Within GFN1-xTB (tight binding), InGa3P4 (Pm) is found to have an average volume per atom of 23.2 A^3/atom.
ordered Si0.5Ge0.5 (P-6m2, #187) (-0.5% equibiaxial strain in (10-10)) was studied in LDA (remark: without LO-TO splitting), where its highest optical phonon frequency at Γ equals 479 cm^-1. Experiment gives Si0.5Ge0.5 (diamond-type random alloy, Fd-3m) a highest zone-centre phonon of 490 cm⁻¹ (film, 300 K, Raman scattering).
Within PBEsol, ordered Hf0.5Zr0.5Se2 (P2_1/m, #11) (remark: doubtful) is found to have a harmonic mean of the directional hole effective masses of 0.277 m_e.
HfSi2O6 (C222, #21) was studied in r²SCAN (remark: doubtful: it includes the strain energy of another functional's geometry), where its ΔHf equals -3.21 eV/atom.